{"compound": "gaseous Zr(NEtMe)3", "system": "name: tris(ethylmethylamido)zirconium", "method": "ωB97X-D3(BJ)", "shortest Zr–N bond length (central atom to ligand) [angstrom]": 2.035, "longest Zr–N distance from the central atom to a ligand [angstrom]": 2.058, "smallest N–Zr–N bond angle [°]": 111, "maximum N–Zr–N valence angle [°]": 118}
{"compound": "gaseous NF3", "system": "name: nitrogen trifluoride", "method": "ωB97X-D3(BJ)", "zero-point energy EZP [eV]": 0.294}
{"compound": "monoclinic (P21/c) ZrO2 with Tb on 6.25% of the cation sites and compensating vacancies on 1.56% of the O sites", "system": "stress-free, one quasi-random Zr30Tb2O63 cell", "method": "LDA", "remark": "not checked against measurements; 4f levels left out", "theoretical E_gap (counting any defect levels) [eV]": 3.6}
{"compound": "Si", "system": "nitrogen on a lattice site paired with carbon on a lattice site (N(Si)–C(Si)), charge state -1, C_3v symmetry", "method": "RPBE at r²SCAN's lattice", "⟨d(C–Si)⟩ (defect C, 3 neighbors, 64-site cell, 1 k-point) [angstrom]": 1.881, "⟨d(N–Si)⟩ (defect N, 3 neighbors, 64-site cell, 1 k-point) [angstrom]": 1.851}
{"compound": "a-Al2O3 slab with 7.2 surface OH per nm²", "system": "reaction [C8H17S]* + Mo(CO)6 → [C8H17S]Mo(CO)5* + CO at a full inhibitor layer of 1-octanethiol (bound by OctSH + OH* → C8H17S* + H2O; 4.5 per nm²), at a gas pressure of 10 Pa, in a 1.11 nm² simulation cell", "method": "transition-state theory on ωB97M-V//r²SCAN+rVV10", "remark": "not checked against measurements; a higher saddle may lie on the way; an unconfirmed saddle; one patch of a glass that a learned potential made; the separated products may be too high; the slab has a lower form; with estimated vibrations", "log10 of the net rate per site in s⁻¹ at 150 °C, ignoring competing reactions": -25.3, "log10 of the net rate per site in s⁻¹ at 250 °C, ignoring competing reactions": -20.5, "log10 of the net rate per site in s⁻¹ at 350 °C, ignoring competing reactions": -17.2}
{"compound": "uncovered (0001) face of ruthenium", "system": "gain peak (mostly the symmetric N-H stretch of NH2 bonded to two Ru) in the infrared difference spectrum (after less before, reacting groups only, field normal to the surface, 20 cm-1 line width) of the step NH3 → NH2* + H* (NH3 dissociates at a bond to H), 1.0 nm² surface cell", "method": "r²SCAN+rVV10", "remark": "not checked against measurements; the product may have lower forms", "IR intensity increase ΔI per cell, as one line of the same peak height [km/mol]": 1.8}
{"compound": "Mo(PF3)6 adsorbed on Si-terminated Mo3Si(110) precovered with 8.9 Si per nm²", "system": "2.03 nm² cell", "method": "RPBE//rev-vdW-DF2", "remark": "the same calculation in rev-vdW-DF2 missed its lab check on clean surfaces", "adsorption energy (negative values indicate binding) [eV]": 0.36, "ΔΔE_ads vs. clean surface (positive = weaker binding) [eV]": 0.00}
{"compound": "clean Ge(100) surface with the p(2×2) buckled-dimer reconstruction", "system": "one impact of a neutral 25 eV Ar atom, incident along the normal, on a line that passes 0.78 Å from Ge 3.0 Å below the top and 1.28 Å from Ge 4.4 Å below the top, slab at 0 K", "method": "r²SCAN molecular dynamics", "remark": "one trajectory, not a mean", "final KE of the retained atoms (t = 228 fs) [eV]": 4.09, "increase in potential energy at the end of the 228 fs run [eV]": 12.83, "energy dissipated by the damping representing the surrounding solid by the end of the 228 fs run [eV]": 1.68}
{"compound": "Al(CH3)F adsorbed on Rh(211)", "method": "rev-vdW-DF2", "remark": "some starts fell apart, so it may be short-lived", "minimum bond length from adsorbed-species aluminum to surface rhodium [angstrom]": 2.40, "minimum bond length from adsorbed-species carbon to surface rhodium [angstrom]": 2.15, "aluminum–carbon bond length in the adsorbate [angstrom]": 2.38, "longest C–H bond in the adsorbed species [angstrom]": 1.11, "aluminum–fluorine bond length in the adsorbate [angstrom]": 1.67}
{"compound": "NiSi", "space_group": "Pnma", "system": "MnP-type phase, cell edges b < a < c, stretched along [110] with zero transverse and shear stresses", "method": "r2SCAN", "Ni-Si bond length (most elongated bond of this type) under a tensile strain of 12.5% [angstrom]": 2.741}
{"compound": "LaPt", "space_group": "Cmcm", "method": "r2SCAN", "cell length a [angstrom]": 3.9894, "b [angstrom]": 11.1958, "lattice parameter c [angstrom]": 4.5333, "expt.": "a = 3.974, b = 11.037, c = 4.558 Å (on the paper's own axes)"}
{"compound": "hydroxylated monoclinic HfO2(-111) surface (2.3 terminal OH/nm², 2.3 bridging OH/nm²)", "system": "C atom (bonded to N and 3 C; one of 2 alike) of intact adsorbed SiH2(NHtBu)2, adsorption density 0.76 nm⁻²", "method": "PBEsol ΔSCF on r²SCAN+rVV10 geometries", "remark": "its lab check passed, but had no case like this", "binding energy Eb of the carbon 1s level with respect to the vacuum level of the surface without adsorbates (calibrated to one measured line) [eV]": 290.81}
{"compound": "ordered Hf0.5Zr0.5O2", "space_group": "P21", "system": "zirconium-site copper (Cu(Zr)), ordered alloy, elemental reference states for all atomic chemical potentials", "method": "HSE06", "remark": "a hybrid suits this metal reservoir poorly; not checked against measurements", "defect formation energy at mid-gap [eV]": 9.00, "q minimizing the formation energy E_f(q) at EF = Eg/2 above the VBM [e]": -2, "formation energy at the VBM for charge state +3 [eV]": 9.34, "formation energy at the VBM for charge state +1 [eV]": 10.85, "formation energy at the VBM for charge state -1 [eV]": 13.33, "formation energy at the VBM for charge state -2 [eV]": 14.74}
{"compound": "an isolated pair of neutral Sb atoms", "system": "lowest electronic state found", "method": "scalar-relativistic r²SCAN", "HOMO energy at 1.4 Å [eV]": -4.43, "HOMO energy at 1.5 Å [eV]": -4.73, "HOMO energy at 1.6 Å [eV]": -5.02, "HOMO energy at 1.8 Å [eV]": -5.54, "HOMO energy at 2 Å [eV]": -5.95, "HOMO energy at 2.2 Å [eV]": -6.22}
{"compound": "free-standing (100) slab of polar orthorhombic (Pca21) ZrO2 with 6 cation layers", "system": "polarization along c, NH substituted for O on both surfaces, 1 per surface per 26 Å² cell", "method": "r²SCAN+rVV10", "remark": "not checked against measurements", "surface formation energy (mean of both faces, relative to the crystal and free NH3 and H2O at 0 K) [J m-2]": 2.4, "excess energy over the bulk monoclinic (P21/c) polymorph and free NH3 and H2O molecules at 0 K [meV per cation]": 689.8, "energy of the parent bulk crystal relative to the bulk monoclinic (P21/c) phase [meV per cation]": 34.8, "reaction energy relative to the bare film per O replaced by NH, with NH3 consumed and H2O released (negative if favorable) [eV]": 1.093}
{"compound": "amorphous Ga2O3", "system": "O atom (bonded to 3 Ga; 2.86 Å from the defect) at an O vacancy (charge 0; the missing O was bonded to 3 Ga; nearest metals Ga at 1.5 Å, Ga at 1.7 Å, Ga at 2.2 Å, Ga at 3.3 Å and Ga at 3.5 Å)", "method": "r2SCAN", "remark": "not checked against measurements; a learned potential made the glass; with the core hole its sign may differ", "initial-state ΔBE(O 1s) vs. the O mean in the defect-free film [eV]": -0.03, "initial-state O 1s core-level binding energy shift relative to the same atom in the defect-free structure [eV]": -0.06}
{"compound": "polar orthorhombic (Pca21) HfO2 with Si on 6.25% of the cation sites", "system": "(001) film at -3% biaxial strain, one quasi-random Hf30Si2O64 cell", "method": "r²SCAN+rVV10", "density (ρ) [g/cm^3]": 10.525, "effective phonon frequency of the polar modes [cm⁻¹]": 332}
{"compound": "amorphous In-Ga-Zn oxide (In:Ga:Zn = 3:1:1)", "system": "In atom (bonded to 5 O and 1 H; to 6 O without the defect; 2.06 Å from the defect) at an O vacancy holding one H (charge +1; as H on metal; the missing O was bonded to 3 In and 1 Ga; nearest metals Ga at 1.7 Å, In at 2.3 Å, In at 2.6 Å, In at 2.7 Å and In at 3.3 Å)", "method": "r2SCAN", "remark": "not checked against measurements; a learned potential made the glass; without the cell's charged background, about 0.2 eV higher per unit of positive charge; with the core hole its sign may differ", "initial-state ΔBE(In 1s) vs. the In mean in the defect-free film [eV]": -0.10, "initial-state In 1s core-level binding energy shift relative to the same atom in the defect-free structure [eV]": 0.17}
{"compound": "a-In–Ga–Zn–O with cation ratio In:Ga:Zn = 2:1:2", "system": "Ga atom (bonded to 5 O at 1.84 to 2.12 Å), sample 1, generated by quenching, no defect introduced", "method": "LAK on r²SCAN geometries", "remark": "such values missed their lab check; a learned potential made the glass", "⁷¹Ga C_Q [MHz]": 18.4}
{"compound": "amorphous SiO2 with a methylated surface, used as a model of SiOCH, having 2.8 Si-CH3 and 1.4 OH per square nanometer", "system": "reaction Ru(chd)(CO)3 → Ru(chd)(CO)2* + CO (Ru(chd)(CO)3 = tricarbonyl(1,3-cyclohexadiene)ruthenium) at a full inhibitor layer of bis(dimethylamino)dimethylsilane (bound by SiMe2(NMe2)2 + H* → SiC4H12N* + C2H7N; 0.7 per nm²), surface cell area 1.45 nm²", "method": "optB88-vdW//r²SCAN+rVV10", "remark": "not checked against measurements; a spectator ligand has slipped on or left its metal; from a constrained structure, not a true saddle; one patch of a glass that a learned potential made; the constraint may raise the top; the slab may have a lower form; the true top may be higher", "ETS relative to the separated reactants [eV]": 1.42, "barrier height measured from the adsorbed state [eV]": 2.26, "TS energy on the inhibited surface relative to that on the uninhibited surface, each at its best site [eV]": 0.76}
{"compound": "polar orthorhombic (Pca21) Hf0.5Zr0.5O2 with Ce on 6.25% of the cation sites", "system": "(001) epitaxial film, 0% biaxial strain, alloy modeled by one Hf15Zr15Ce2O64 SQS", "method": "r2SCAN", "remark": "not checked against measurements", "mean static dielectric constant at fixed strain": 24.9, "static dielectric constant normal to the film at fixed strain": 26.3, "orientationally averaged ε∞": 5.01, "κ along the long axis a (static, fixed strain)": 21.5, "static dielectric tensor component ε22 at constant strain": 26.9, "static dielectric tensor component ε33 at fixed strain, with 3 along the polar axis c": 26.3}
{"compound": "gas-phase reaction GaMe2(OSiH3) → GaMe2 + OSiH3", "method": "CCSD(T)//PBE0-D3(BJ)", "remark": "not checked against measurements", "bond-breaking enthalpy at 298 K [kJ/mol]": 489.4}
{"compound": "wurtzite GaN with La on 8.33% of the cation sites", "system": "stress-free, one quasi-random Ga44La4N48 cell, single domain", "method": "r²SCAN+rVV10", "remark": "not checked against measurements", "piezoelectric stress coefficient e33 [C m⁻²]": 0.92, "piezoelectric stress coefficient e31 [C m⁻²]": -0.48, "piezoelectric stress coefficient e15 [C m⁻²]": -0.38, "thin-film piezoelectric stress constant e31,f (clamped) [C m⁻²]": -0.77}
{"compound": "Cu2Al3", "space_group": "P-3m1", "system": "interstitial Cu", "method": "PBEsol", "remark": "the same calculation in r2SCAN missed its lab check on diffusion in compounds; a lower path may exist", "migration energy along the c axis [eV]": 1.69, "activation energy for diffusion along c (formation + migration), stoichiometric crystal at 300 °C [eV]": 2.04}
{"compound": "low-density a-InGaZnO4 model with ρ = 5.24 g·cm⁻³", "system": "O atom (bonded to 3 In and 1 Ga; 3.10 Å from the defect) at an O vacancy holding one H (charge +1; as H on metal; the missing O was bonded to 1 In, 1 Ga and 1 Zn; nearest metals Zn at 1.9 Å, In at 2.2 Å, Zn at 2.7 Å, Ga at 2.9 Å and In at 3.2 Å)", "method": "r2SCAN", "remark": "such values missed their lab check; a learned potential made the glass", "¹⁷O quadrupolar coupling constant C_Q [MHz]": -3.52, "asymmetry ηQ of the quadrupole coupling tensor": 0.22}
{"compound": "silicon oxycarbide (amorphous, 9 at% C, 0 at% H, model formula Si42C10O64)", "system": "one N2 molecule, TS geometry, bottleneck site of one supercell, within a ring formed by 12 Si, 1 C and 11 O atoms, centred 2.82 Å from the closest atom of the undistorted network, shortest contact N···O = 2.90 Å", "method": "r²SCAN+rVV10", "remark": "the glass is a bond-switching model; for the intact gas, which may also react with the glass; the top is approximate, as no saddle converged", "highest harmonic vibrational wavenumber of the guest in the rigid glass [cm⁻¹]": 2500, "2nd highest harmonic frequency of the guest (host atoms fixed) [cm⁻¹]": 150, "3rd highest harmonic vibrational wavenumber of the guest in the rigid glass [cm⁻¹]": 120, "4th largest harmonic wavenumber of the guest species with the host immobilized [cm⁻¹]": 100, "5th largest harmonic wavenumber of the guest species with the host immobilized [cm⁻¹]": 90}
{"compound": "Σ3 asymmetric tilt GB in fcc Al, (441) plane of one grain facing (225) of the other, tilt axis [1-10]", "method": "RPBE", "remark": "not checked against measurements", "work of separation [J m-2]": 1.56}
{"compound": "dissociative attachment (e + RuF → Ru⁻ + F, gas phase)", "method": "PBE0-D3(BJ)//ωB97X-D3(BJ)", "remark": "not checked against measurements; includes a large, rough spin-orbit shift; an atom's spin-orbit lowering may be too small", "minimum energy thermochemically required for the reaction at 0 K [eV]": 3.42}
{"compound": "I⁻ + GeCl2I⁺ ion-pair channel of gas-phase GeCl2I2 under electron impact", "method": "B2GP-PLYP-D3(BJ)//ωB97X-D3(BJ)", "remark": "not checked against measurements", "minimum energy thermochemically required for the reaction at 0 K [eV]": 7.64}
{"compound": "gaseous Fe(dmbd)(CO)", "system": "name: carbonyl(2,3-dimethylbutadiene)iron", "method": "ωB97M-V//ωB97X-D3(BJ)", "remark": "not checked against measurements; spin-contaminated", "adiabatic ionization potential [eV]": 6.08}
{"compound": "clean C54-TiSi2(001)", "system": "full inhibitor layer of pyridine (bound by pyridine → C5H4N* + H*), 1.57 nm² supercell, coverage of 3.8 molecules/nm²", "method": "rev-vdW-DF2//r²SCAN+rVV10", "remark": "r2SCAN+rVV10 missed its lab check on layers' densities and losses; the slab has a lower form", "mean reaction energy, ΔE_rxn, per molecule [eV]": -1.33, "adsorption reaction energy of the weakest-bound molecule in the layer (negative = exothermic) [eV]": -0.67}
{"compound": "Si2ON2", "space_group": "Cmc21", "system": "silicon-site sodium (Na(Si)), optimal growth conditions for doping, Na at -1.18 eV and Si at -1.6 eV on a chemical-potential scale where the pure elements are 0", "method": "r²SCAN with HSE06 band edges", "remark": "not converged with the cell's size; an unsure finite-size correction; not checked against measurements", "formation energy at the VBM for charge state -3 [eV]": 17.10}